## Zr₂Ba₃Te₇ (I4/mmm, No. 139)
MACE-MPA-0 (machine-learned potential) results
incompressibility: 41 GPa

## Co₃PdGe₄ (Pm, No. 6)
DFT-PBE results
average of the 10 shortest interatomic distances from the Co site: 2.610 Å

## TaCuS₃ (Pnma, No. 62), uniaxial [001] strain of -2.25%
DFT-PBEsol results
effective mass of electrons: 0.81 m_e

## GaInPSb (P3m1, No. 156), in the InGaAsSb lattice
DFT (LDA) results
calculated electronic band gap: 0.00 eV

## HfZr2S3Se3 (P3m1)
PET-MAD-S 1.6+D3(BJ) (machine-learned potential) results
incompressibility: 37 GPa

## TiCdCl₆, sheet, strained +0.8% along both in-plane axes
DFT-PBEsol results
electron affinity: 5.76 eV

## NbTaLi₂O₆ (P4/mmm, No. 123)
SevenNet-l3i5 (machine-learned potential) results
remark: without LO-TO splitting
ω_max(Γ): 889 cm⁻¹

## BaSrTi₂O₆ (BST50) (Cm, No. 8), +1.8% shear, axes [100] and [010]
DFT-PBE results
harmonic average of the effective mass of holes over crystal directions: 1.323 m_e
energy difference ΔE with respect to the unstrained lattice: 0.139 meV/atom
shearing stress: 0.288 GPa

## GeSiC₂ (P3m1, No. 156)
DFT-PBEsol results
calculated direct gap Eg,dir: 3.005 eV

## InAgPdRe (F4̄3m, No. 216), P = 4 GPa
PET-OMat-S (machine-learned potential) results
volume: 16.9 Å3/atom

## Zn₄S₃Te (Cm, No. 8), (001) biaxial strain, ε = -3%
DFT-PBE results
energy difference ΔE with respect to the unstrained lattice: 13.78 meV/atom
average in-plane normal stress (+ tensile, − compressive): -3.386 GPa

## Sn₂SeTe (P4/mmm, No. 123), (100) biaxial strain, ε = +2.25%
DFT (LDA) results
energy difference ΔE with respect to the unstrained lattice: 8.896 meV/atom
average in-plane normal stress (+ tensile, − compressive): 2.196 GPa

## alpha-silicon nitride, (0001) biaxial strain, ε = +1%
DFT-PBE results
volume: 10.8 Å3/atom
measured: unstrained Si3N4 (P31c): volume = 10.49 Å³/atom (diffraction)

## W₄Ta (Fmmm, No. 69)
DFT-PBEsol results
average DOS within approximately ±0.2 eV of the Fermi level: 0.403 states/eV per atom

## WO₂ (tungsten dioxide) (P2₁/c, No. 14)
DFT-r2SCAN results
mass density: 11.91 g cm⁻³
average nearest-neighbor distance: 2.033 Å
a-axis length: 4.811 Å
lattice parameter b: 4.533 Å
c: 5.730 Å
angle between the a and c axes of the conventional cell: 105.6 deg
measured: density = 10.82 g/cm³ (monoclinic, X-ray density), a = 4.86, c = 2.77 Å (distorted rutile, rutile-type tetragonal cell of distorted structure, on the paper's own axes)

## Sn₂GeSiO₈ (Pmmm, No. 47)
MACE-MPA-0 (machine-learned potential) results
volume: 10.8 Å3/atom

## SnMg₂GeO₆ (Cm, No. 8), (100) biaxial strain, ε = +0.8%
MACE-MPA-0 (machine-learned potential) results
volume: 12.3 Å3/atom

## Ga5AlAs6 (P3m1), -0.8% uniaxial strain along [1-100]
PBE+D3(BJ) results
remark: doubtful: the gap is so narrow that the bands may be inverted
effective mass of electrons: 0.02 m_e

## NiRu₃GeSi₃ (Pm, No. 6), in the Pt₃NiGeSi₃ lattice
DFT-PBEsol results
average DOS within approximately ±0.2 eV of the Fermi level: 0.765 states/eV per atom

## PtRb₂Si₂ (P3̄m1, No. 164)
DFT-PBE results
remark: without LO-TO splitting
ω_max(Γ): 650 cm⁻¹

## NiPtSi (F4̄3m, No. 216), P = 5 GPa
DFT (LDA) results
average DOS within approximately ±0.2 eV of the Fermi level: 0.609 states/eV per atom
average electron speed at the Fermi level: 6.641 10⁵ m/s

## Bi₂S₃ (bismuth(III) sulfide), sheet, strained +1% along both in-plane axes
GLLB-SC results
calculated electronic band gap: 2.11 eV

## sulvanite copper niobium sulfide (P4̄3m, No. 215), uniaxial [001] strain of +2%
DFT (LDA) results
volume: 19.7 Å3/atom
measured: unstrained Cu3NbS4 (P-43m): volume = 20.80 Å³/atom (294 K, diffraction)

## Li2VNbO6 (Amm2)
MACE-MPA-0 (machine-learned potential) results
VRH shear modulus G: 17.03 GPa
E_VRH: 46.76 GPa
Poisson's ratio from the Hill-averaged bulk and shear moduli: 0.373
polycrystalline longitudinal elastic wave velocity vl: 5.282 km s⁻¹
transverse wave speed cT in a polycrystalline solid: 2.377 km s⁻¹
Debye temperature from elastic wave velocities: 331.3 K